First-principles data

With r2SCAN meta-GGA, we obtain for Sm3NbO7 (space group Ama2) (remark: without LO-TO splitting) a highest optical phonon frequency at Γ of 828 cm-1.
With r2SCAN meta-GGA, we obtain for tetragonal Ag2 Al1 B1 S4 (space group I-4) (remark: without LO-TO splitting) a highest optical phonon frequency at Γ of 603 cm-1.
With r2SCAN+rVV10, we obtain for orthorhombic copper zinc germanium sulfide (remark: without LO-TO splitting) a highest optical phonon frequency at Γ of 391 cm-1.
With r2SCAN+rVV10, we obtain for TlIBr2 (space group R-3m) (remark: without LO-TO splitting) a highest optical phonon frequency at Γ of 166 cm-1.
Calculations on monoclinic Ca2 O5 W1 (space group P21/c) with HSE06 hybrid DFT (remark: without LO-TO splitting) yield a highest optical phonon frequency at Γ of 891 cm-1.
Calculations on orthorhombic TiO2 (titanium dioxide) (space group Cmmm) with r2SCAN meta-GGA (remark: without LO-TO splitting) yield a highest optical phonon frequency at Γ of 677 cm-1. In experiments on TiO2 (rutile, P42/mnm), the highest zone-centre phonon is 826 cm⁻¹ (Raman).
With r2SCAN+rVV10, we obtain for Pb2PoTe (space group R-3m) (remark: without LO-TO splitting) a highest optical phonon frequency at Γ of 96 cm-1.
Calculations on Li2TiO3 (space group Cmc21) with r2SCAN meta-GGA (remark: without LO-TO splitting) yield a highest optical phonon frequency at Γ of 825 cm-1.
With r2SCAN meta-GGA, we obtain for Na2Ba2UO2S4 (space group P-1) (remark: without LO-TO splitting) a highest optical phonon frequency at Γ of 680 cm-1.
Calculations on orthorhombic ordered Hf0.5Ti0.5O2 (space group Cmm2) with r2SCAN meta-GGA (remark: without LO-TO splitting) yield a highest optical phonon frequency at Γ of 821 cm-1.
With r2SCAN meta-GGA, we obtain for K3VO4 (space group I-42m) (remark: without LO-TO splitting) a highest optical phonon frequency at Γ of 828 cm-1.
Calculations on trigonal Rb1 S1 Tl1 (space group P3m1) with r2SCAN meta-GGA (remark: without LO-TO splitting) yield a highest optical phonon frequency at Γ of 210 cm-1.
Calculations on CaSiF6 (space group R-3) with r2SCAN+rVV10 (remark: without LO-TO splitting) yield a highest optical phonon frequency at Γ of 722 cm-1.
With r2SCAN meta-GGA, we obtain for LiZnSb (space group F-43m) (remark: without LO-TO splitting) a highest optical phonon frequency at Γ of 242 cm-1.
Calculations on NaLiSO4 (space group I-4) with r2SCAN meta-GGA (remark: without LO-TO splitting) yield a highest optical phonon frequency at Γ of 1116 cm-1.
Calculations on monoclinic Cl1 O4 Ta1 (space group P21) with r2SCAN+rVV10 (remark: without LO-TO splitting) yield a highest optical phonon frequency at Γ of 958 cm-1.
Calculations on 9R-BaGeO3 (space group R-3m) with r2SCAN meta-GGA (remark: without LO-TO splitting) yield a highest optical phonon frequency at Γ of 718 cm-1.
With r2SCAN meta-GGA, we obtain for tetragonal C4 Hg1 N4 Se4 Zn1 (space group I-4) (remark: without LO-TO splitting) a highest optical phonon frequency at Γ of 2209 cm-1.
Calculations on orthorhombic B2 Cs1 O6 Sb1 (space group Pna21) with r2SCAN meta-GGA (remark: without LO-TO splitting) yield a highest optical phonon frequency at Γ of 1482 cm-1.
Calculations on orthorhombic Ba1 Cl3 Li1 (space group Cmcm) with r2SCAN meta-GGA (remark: without LO-TO splitting) yield a highest optical phonon frequency at Γ of 341 cm-1.
Calculations on cubic Li3VO4 (lithium orthovanadate) (space group P-43m) with r2SCAN meta-GGA (remark: without LO-TO splitting) yield a highest optical phonon frequency at Γ of 835 cm-1. In experiments on Li3VO4 (Pmn21), the highest zone-centre phonon is 884 cm⁻¹ (powder, infrared absorption).
With r2SCAN meta-GGA, we obtain for SrMg2In2N4 (space group Cm) (remark: without LO-TO splitting) a highest optical phonon frequency at Γ of 672 cm-1.
With r2SCAN+rVV10, we obtain for α-MoO3·H2O (remark: without LO-TO splitting) a highest optical phonon frequency at Γ of 3644 cm-1.
Calculations on monoclinic Au1 Cu1 H2 S2 (space group P2/c) with r2SCAN+D4 (remark: without LO-TO splitting) yield a highest optical phonon frequency at Γ of 2496 cm-1.
With r2SCAN meta-GGA, we obtain for NaC4N3 (space group R-3c) (remark: without LO-TO splitting) a highest optical phonon frequency at Γ of 2283 cm-1.
Calculations on rhombohedral BaRe2O8 (barium perrhenate) (space group R-3) with r2SCAN meta-GGA (remark: without LO-TO splitting) yield a highest optical phonon frequency at Γ of 1023 cm-1.
Calculations on rhombohedral B2 Ca3 N4 (space group R-3m) with r2SCAN meta-GGA (remark: without LO-TO splitting) yield a highest optical phonon frequency at Γ of 1774 cm-1.
With r2SCAN meta-GGA, we obtain for monoclinic V2O5 (vanadium pentoxide) (space group Cc) (remark: without LO-TO splitting) a highest optical phonon frequency at Γ of 1080 cm-1. Experimentally, V2O5 (layered V2O5 (PDF 41-1426), Pmmn) has a highest zone-centre phonon of 996 cm⁻¹ (powder, operando Raman spectroscopy).
Calculations on orthorhombic I1 Nb1 O2 (space group Pnma) with r2SCAN+D4 (remark: without LO-TO splitting) yield a highest optical phonon frequency at Γ of 762 cm-1.
Calculations on orthorhombic Cl2 Hf1 O1 (space group Immm) with r2SCAN+rVV10 (remark: without LO-TO splitting) yield a highest optical phonon frequency at Γ of 488 cm-1.
Calculations on cubic Cu6 Se8 Sn1 W1 (space group F-43m) with r2SCAN meta-GGA (remark: without LO-TO splitting) yield a highest optical phonon frequency at Γ of 288 cm-1.
Calculations on gittinsite (CaZrSi2O7) with r2SCAN meta-GGA (remark: without LO-TO splitting) yield a highest optical phonon frequency at Γ of 1039 cm-1.